crystal & symmetry & system & method & remark & result & lab value \\
\hline
rhombohedral InB$_4$NAs$_4$ & #160 & (10$\bar{1}$0) biaxial strain, ε = +1.2% & DFT-HSE06 & - & calculated band gap 0.81 eV & - \\
orthorhombic MoWO$_4$ & #65 & [001] axis strained uniaxially by -2.25% & DFT-PBEsol & doubtful & energy relative to the unstrained cell 7.554 meV/atom & - \\
monoclinic B$_2$Al$_2$PAs$_3$ & #8 & - & DFT-HSE06 & - & calculated smallest direct gap 1.349 eV & - \\
Ga3AlNAs3 & Pmm2 & - & DFT-r2SCAN & - & density 5.164 g/cm³; mean distance to the nearest neighbour 2.212 Å; lattice constant a 3.761 Å; lattice constant b 7.681 Å; lattice constant c 5.288 Å; mean distance from the N site to its 4 nearest neighbours 2.047 Å & - \\
trigonal GeS$_2$ & #152 & +1.5% biaxial strain in (0001), no Poisson relaxation & HISS & - & calculated smallest direct gap 3.655 eV; energy relative to the unstrained cell 2.187 meV/atom; mean in-plane stress, positive in tension 0.995 GPa & - \\
hexagonal TaZr$_5$ & #189 & lattice fixed to that of Ti$_5$Ta & DFT-HSE06 & - & calculated band gap 0.00 eV & - \\
tetragonal InAuRa$_2$O$_4$ & #123 & +1.5% biaxial strain in (110), no Poisson relaxation & r²SCAN+D3(BJ) & - & calculated smallest direct gap 1.793 eV & - \\
LaScCu2O2Te2 & P4mm & - & MACE-MPA-0 (machine-learned potential) & - & lowest optical phonon at the zone centre (negative if imaginary) 30.76 cm⁻¹ & - \\
rhombohedral CdK$_2$GeCl$_6$ & #146 & - & PET-OMat-S (machine-learned potential) & - & bulk modulus 25 GPa & - \\
tetragonal Ag$_2$CaGe$_2$ & #139 & - & DFT-PBEsol & - & formation energy -0.35 eV per atom & - \\
monoclinic Cu$_2$B$_2$S$_3$Se & #5 & (001) biaxial strain, ε = +2% & DFT-HSE06 & - & calculated smallest direct gap 2.658 eV & - \\
rhombohedral GaIn$_3$Sc$_3$N$_7$ & #160 & (0001) biaxial strain, ε = +1% & HSE03 & - & calculated smallest direct gap 1.864 eV & - \\
BaScAgSe3 & Cmcm & - & PET-OMAD-S (machine-learned potential) & without LO-TO splitting & highest zone-center phonon frequency 221 cm⁻¹ & - \\
trigonal In$_3$Sb$_2$ & #164 & - & DFT-PBEsol & without LO-TO splitting & highest zone-center phonon frequency 127 cm⁻¹ & - \\
monoclinic ZnNiNa$_2$O$_4$ & #10 & - & PET-MAD-S 1.6 (machine-learned potential) & - & volume 10.0 Å³ per atom & - \\
tetragonal Hf$_2$Ge$_2$SeS & #99 & - & r²SCAN+SOC & - & energy of mixing from HfGeSe and HfGeS in the P4/nmm structure 12.02 meV/atom & - \\
tetragonal Al$_2$GaFe$_3$ & #123 & - & DFT-HSE06 & doubtful: it relaxed to a cell whose proportions differ from the given one's by over 8% & volume 13.6 Å³ per atom & - \\
trigonal GaIn$_2$Sc$_3$N$_6$ & #156 & - & optPBE-vdW & - & calculated smallest direct gap 1.209 eV & - \\
monoclinic In$_2$C$_3$N$_6$ & #12 & - & DFT-r2SCAN & - & mean distance from the In site to its 7 nearest neighbours 2.354 Å & - \\
TiMo3 & Immm & - & PET-MAD-S 1.6 (machine-learned potential) & - & volume 15.8 Å³ per atom & - \\
cubic Na$_2$S & - & - & DFT (LDA) & - & calculated smallest direct gap 2.480 eV & - \\
tetragonal Ni$_4$GeSi & #123 & - & MACE-MPA-0 (machine-learned potential) & doubtful: it relaxed to a cell whose proportions differ from the given one's by over 8%; without LO-TO splitting & highest zone-center phonon frequency 359 cm⁻¹ & - \\
rhombohedral Zn$_4$PbSSe$_4$ & #160 & - & DFT-PBEsol & - & hole mass (harmonic mean over directions) 0.402 m_e & - \\
monoclinic PbSn$_5$S$_2$Se$_4$ & #12 & - & DFT (LDA) & doubtful: it includes the strain energy of another functional's geometry & energy of mixing from Pb3SSe2 and Sn3SSe2 in the Immm structure -0.368 meV/atom & - \\
monoclinic Zn$_2$CdMgBa$_2$Se$_6$ & #12 & - & DD-RSH-CAM & - & calculated smallest direct gap 3.290 eV & - \\
D022 Pt$_3$V & #139 & - & MACE-MPA-0 (machine-learned potential) & - & formation energy -0.46 eV per atom & formation enthalpy = -110 kJ/mol (direct synthesis calorimetry at 1473 K) \\
tetragonal CdZnAgTi & #99 & lattice fixed to that of TiAgZnIn & DFT-r2SCAN & - & mean distance to the nearest neighbour 2.798 Å; mean distance from the Cd site to its 12 nearest neighbours 3.000 Å & - \\
tetragonal CuNa$_4$KO$_2$Se & #123 & [001] axis strained uniaxially by -3% & DFT-r2SCAN & without LO-TO splitting & highest zone-center phonon frequency 707 cm⁻¹ & - \\
Cs2PbBr4 & C2/m & +2% biaxial strain in the (010) plane & DFT-r2SCAN & - & lattice constant a 14.29 Å; lattice constant b 4.559 Å; lattice constant c 9.794 Å; density 4.543 g/cm³; mean distance to the nearest neighbour 3.241 Å; shortest distance from Pb to its first shell of neighbours 3.052 Å & - \\
tetragonal CoAgCuBr$_4$ & #82 & [110] axis strained uniaxially by -1.5% & DFT-HSE06 & - & largest spin moment on one atom 2.657 μB & - \\
rhombohedral Al$_2$In$_3$AsSb$_4$ & #160 & -1.5% biaxial strain in (0001), no Poisson relaxation & DFT-PBEsol & - & lowest optical phonon at the zone centre (negative if imaginary) 25.55 cm⁻¹ & - \\
monoclinic In$_3$AlGeO$_8$ & #8 & lattice fixed to that of AlGa$_3$GeO$_8$ & DFT-PBEsol & without LO-TO splitting & highest zone-center phonon frequency 870 cm⁻¹ & - \\